SevenNet-l3i5 (machine-learned potential) run on WNi2Si2 (I4/mmm, No. 139) (remark: doubtful: the cell is unstable against strain in DFT) finished: c11 = 174.5 GPa, c12 = 344.0 GPa, c13 = 195.4 GPa, c33 = 342.6 GPa, c44 = 3.48 GPa
DD-PBE0 run on cubic perovskite KTaO3 finished: theoretical lowest direct band-gap energy E_dir = 4.294 eV; vs observed: smallest direct gap = 4.15 eV (295 K, spectroscopic ellipsometry)
rev-vdW-DF2 run on EuOBr (P4/nmm), +2.4% uniaxial strain along [001] finished: atomic volume = 21 Å^3/atom; vs observed: unstrained EuOBr (P4/nmm): volume = 20.57 Å³/atom (diffraction)
DFT (LDA) run on SnSeHBr (R3m, No. 160) finished: c44 = -27.90 GPa
revTPSS run on CuZnAs (P63mc, No. 186), -4.5% biaxial strain in the (11-20) plane finished: density of states within about 0.2 eV of the Fermi energy = 0.090 states/eV per atom
DFT-HSE06 run on PbHg3Te4 (P-43m) finished: theoretical lowest direct band-gap energy E_dir = 1.143 eV, orientationally averaged effective hole mass (harmonic average) = 0.890 mₑ
GFN1-xTB (tight binding) run on BP (P63/mmc, No. 194), +0.75% biaxial strain in the (0001) plane (remark: doubtful) finished: electron effective mass m* = 0.27 mₑ; vs observed: unstrained BP (zincblende, F-43m): electron mass = 0.67 m_e (300 K)
PBEsol+SOC run on Rb2MnFeC6N6 (Fm-3m, No. 225) finished: largest single-site spin moment (m_max) = 4.403 μB, magnitude of the largest atomic orbital magnetic moment = 0.002 μB
r²SCAN+rVV10 run on PtReS4 (C2/m, No. 12) finished: mean Re-site bond distance (CN = 6) = 2.388 Å
r²SCAN+rVV10 run on MgSnSSe (P63mc, No. 186) finished: atomic volume = 26 Å^3/atom
DFT (LDA) run on AgMnS2 (P63/mmc, No. 194) finished: magnetization M = 0.5 μB/atom
DFT (LDA) run on Mg2NCl (R-3m, No. 166) finished: electron effective mass m* = 0.24 mₑ
optPBE-vdW run on Ni2W2Si3Ge (P4mm) finished: atomic volume = 14 Å^3/atom
DFT-PBEsol run on ScHf3C2Se2 (P3m1, No. 156), on the lattice of ScHf3C2S2 finished: density of states within about 0.2 eV of the Fermi energy = 0.295 states/eV per atom
TPSS run on Mo (Im-3m, No. 229) finished: density of states within about 0.2 eV of the Fermi energy = 0.606 states/eV per atom, average Fermi velocity = 7.975 10⁵ m/s
optB86b-vdW run on C5H5FAtN (P21/m, No. 11) finished: theoretical energy band gap = 1.7 eV
DFT-r2SCAN run on K3NbO2SeS (Cmc21, No. 36) finished: orientationally averaged effective hole mass (harmonic average) = 1.851 mₑ, energy relative to the ordered Cm structure = 0.244 meV per atom
MS-B86bl run on Al5NAs2Sb2 (Cm, No. 8) finished: atomic volume = 23 Å^3/atom
HSE06+D3(BJ) run on AuHSe (P-1, No. 2) finished: density of states within about 0.2 eV of the Fermi energy = 0.352 states/eV per atom
HSE06+BSE run on wolframite InTaO4 (P2/c), -1% biaxial strain in the (001) plane finished: E_B of the lowest-lying direct exciton = 0.529 eV, n_BSE(589 nm) = 2.232
r²SCAN+D4 run on C5H5ClIN (P21/m, No. 11), -1.5% uniaxial strain along [001] finished: atomic volume = 14 Å^3/atom; vs observed: unstrained C5H5ClIN (P21/m): volume = 14.63 Å³/atom (295 K, diffraction)
DFT-r2SCAN run on V2Ir3Zn (P4/mmm, No. 123), on the lattice of V2Au3Zn finished: density of states within about 0.4 eV of the Fermi energy = 0.944 states/eV per atom
DFT (LDA) run on V6GaN (R-3, No. 148) finished: density of states within about 0.2 eV of the Fermi energy = 1.010 states/eV per atom
PET-OMAD-S (machine-learned potential) run on Hg4Be3Se2Te5 (R3m, No. 160) finished: G_H = 17.24 GPa, polycrystalline Young's modulus (Hill) = 46.15 GPa, c11 = 63.30 GPa, c12 = 32.57 GPa, c13 = 36.06 GPa, c33 = 105.6 GPa